Calculated properties

| compound | symmetry | expt. | method | remark | volume [Å^3/atom] |
|---|---|---|---|---|---|
| GdAlO3 perovskite | Pnma, #62 | volume 10.38 Å³/atom (295 K, diffraction) | GGA-PBEsol | - | 10 |
| Pb5SnSe6 | P2/m, #10 | - | GGA-PBEsol | - | 28 |
| Y3NiGa3Sn2 | P-62m, #189 | - | GGA-PBEsol | - | 21 |
| K2SnBr4 | C2/m, #12 | - | r²SCAN | - | 35 |
| BaMnPF | P4/nmm, #129 | volume 20.75 Å³/atom (293 K, diffraction) | GGA-PBEsol | - | 18 |
| Pt5Cu | Pm | - | r²SCAN | - | 15 |
| V8Au | I4/mmm | - | r2SCAN+D3(BJ)-ATM | - | 14 |
| HgMg2Zn2SeTe4 | Cm | - | PET-OMat-S (machine-learned potential) | - | 32 |
| ZrTi2N3 | P-62c, #190 | - | r²SCAN | - | 12 |
| SrAg2GeSi | I4mm, #107 | - | r2SCAN+rVV10 | - | 21 |
| Cr5WOs2S8 | P1, #1 | - | MACE-MPA-0 (machine-learned potential) | - | 14 |
| ordered In0.4Ga0.6P0.2Sb0.8 | R3m, #160 | - | PET-OMat-S (machine-learned potential) | - | 31 |
| Ta3WB4 | Cm, #8 | - | GGA-PBEsol | - | 11 |
| PdAuAgSn2 | P3m1, #156 | - | PET-OMat-S (machine-learned potential) | - | 21 |
| Cd3SnPb2As3Sb3 | Cm | - | HSE | - | 33 |
| CrCo3 | Pm-3m, #221 | - | PET-OMat-S (machine-learned potential) | - | 11 |
| ordered Sn0.75Ge0.25Te0.375Se0.625 | I4/mmm, #139 | - | SG4 | - | 26 |
| NbMo3Co4Si4 | Pm, #6 | - | PET-OMat-S (machine-learned potential) | - | 13 |
| SrS2O6 | R3, #146 | - | SevenNet-0+D3(BJ) (machine-learned potential) | - | 18 |
| FePd3Ni2 | P2/m, #10 | - | HSE12 | doubtful: it relaxed to a cell whose proportions differ from the given one's by over 8% | 14 |
| ScHfZnIn | P4mm | - | r²SCAN | - | 20 |
| Ti2GaC | R-3m, #166 | - | PET-MAD-S 1.6 (machine-learned potential) | - | 14 |
| Yb3LuO4Cl4 | Pm, #6 | - | r2SCAN+D3(BJ) | - | 18 |
| HfZr2In | P4/mmm | - | GGA-PBEsol | - | 21 |